Simulation summary

## rokühnite (H$_{4}$FeO$_{2}$Cl$_{2}$)
vdW-DF-cx results
total magnetic moment per atom: 0.44 μ_B/atom
experiment: saturation moment per atom = 0.4722 μB (in a saturating field, 4 K, static-field magnetization)

## B19 WIr [No. 51], under uniaxial strain of +2.4% in the [001] direction
DFT-PBEsol results
remark: doubtful
mean carrier speed at the Fermi energy: 5.229 10⁵ m/s

## AuNa2AsS4 [Pmn21], on the lattice of AgNa2AsS4
DFT-PBEsol results
direction-averaged hole mass m$_{h}$ (harmonic mean): 1.157 m₀

## CrPtF$_{6}$ [No. 163]
DFT (r2SCAN) results
D$_{calc}$: 6.199 g cm⁻³
average nearest-neighbour interatomic distance: 1.929 Å
lattice parameter a: 4.916 Å
c-axis length: 9.242 Å
avg. NN distance at the Cr site (6 neighbors): 1.910 Å